First-principles data

r2SCAN+U gives Mn₃O₅ [No. 10] a formation enthalpy of -1.87 eV/atom.

HSE06 gives Ag₂PdBr₄ [No. 14] a calculated minimum direct band gap of 1.88 eV.

r2SCAN with spin-orbit coupling gives LiAg₂IrF₆ [No. 148] a valley splitting Δ_v of the valence band edge at the r²SCAN level of 0.000 meV.

r2SCAN+U predicts that Li₃CoFe₂O₆ [No. 12] has a mean atomic volume of 9.1 Å³/atom.

In the lab, SnF2 (P212121) shows a volume of 18.11 Å³/atom (diffraction). HSE06+D3 predicts that stannous fluoride (SnF₂) [No. 76] has a mean atomic volume of 21.6 Å³/atom.

r²SCAN gives CoReO4 [Cmmm] a largest local moment of 2.38 μB, a spontaneous magnetization of 0.00 T, a magnitude of the spin polarization at the Fermi level of 0.0 % and a lowest energy among non-FM spin configurations, referenced to FM of -79 meV per magnetic atom.

r2SCAN+rVV10 with independent particles and HSE06's gap gives ordered ZrBr₁.₅Cl₀.₅ [No. 6] (gap: HSE06, wavelength: 589, thickness: 500) a variation of the optical absorption onset with polarisation of 0.99 eV, an absorption coefficient at 589 nm of 17.21 per μm, a theoretical maximum solar cell efficiency for a film 500 nm thick of 12.8 % and an ε_∞ (IPA) of 9.54.

r²SCAN predicts that Mn2Ru [Pnma] has a largest local moment of 3.65 μB, a spontaneous magnetization of 0.00 T, a magnitude of the spin polarization at the Fermi level of 0.0 % and a lowest energy among non-FM spin configurations, referenced to FM of -323 meV per magnetic atom.

PBEsol predicts that Sc₂CoNi₃Sn₂ [No. 224] has a crystal density of 8.00 g/cm3 and a Fermi-level density of states of 0.48 per eV per atom.

PBE predicts that UPd₂Si₂ [No. 139] has a crystal density of 9.90 g/cm3, a ΔE vs. competing phases of -43 meV per atom, a cohesive energy of 5.20 eV/atom and a Fermi-level density of states of 1.37 per eV per atom.

r2SCAN+rVV10 gives BaBe₂N₂ [No. 127] a mean atomic volume of 13.3 Å³/atom.

r²SCAN gives ordered Rb₀.₅Na₀.₅BeF₃ [No. 139] a formation enthalpy of -3.33 eV/atom.